DFT results

Q: What does HSE06 give for Ba2GeP2 in P21/c?
A: The average volume per atom is 30 Å³/atom.

Task: estimate the PBEsol result for MgNi2Sb in Fm-3m.
Answer: average volume per atom 14 Å³/atom
Measurements on it find a volume of 13.84 Å³/atom (diffraction).

Q: What does perturbation theory (r²SCAN) give for O8S2ScV in P21/c?
A: The ε_∞ (AMSET input) is 3.4.

Task: estimate the AMSET without the carriers' screening of phonons (r²SCAN's bands fitted to HSE06's, with spin-orbit coupling) result for ordered Cd0.2Zn0.8Te in P3m1.
Answer: ratio of POP to total scattering rate for holes in the pristine crystal at T = 600 K 91 %, best-to-worst-axis S²σ ratio at 600 K from AMSET, at the hole concentration that maximises the best-axis S²σ 5.7, p-type PF_max (AMSET, best axis, 600 K) 4.4 μW/(cm K²), AMSET-predicted p-type electrical conductivity at a carrier density of 10¹⁹ cm⁻³ and T = 600 K 38 S/cm and μ_p from AMSET at 600 K and 10¹⁹ holes/cm³ 24 cm² V⁻¹ s⁻¹

Task: estimate the r2SCAN result for Hg3Ho2Pb3 in Pmmm.
Answer: ρ_ph(300 K) along the best-conducting direction (r2SCAN) 28.26 μΩ-cm

Task: estimate the Boltzmann equation in r²SCAN result for La2Mo3O12 in C2/c.
Answer: proportion of κ_L due to wave-like phonon tunnelling at 300 K (Boltzmann equation, r2SCAN) 31.02 %, κ_L,max/κ_L,min (r2SCAN, 300 K) 1.35, lowest directional κ_L at 300 K (r2SCAN) 1.25 W m-1 K-1, mode-averaged phonon linewidth normalized by frequency at 300 K with the r2SCAN meta-GGA 3.4 % and directionally averaged lattice thermal conductivity κ_L at 300 K from the r2SCAN phonon BTE 1.42 W m-1 K-1

Task: estimate the r2SCAN result for Cu2La2Sn in P4/mbm.
Answer: ΔH_f -0.5 eV/atom

Q: What does PBEsol give for CoGa8Tb2 in P4/mmm (remark: 4f moments left out)?
A: The net magnetization is 0.0 Bohr magnetons per atom.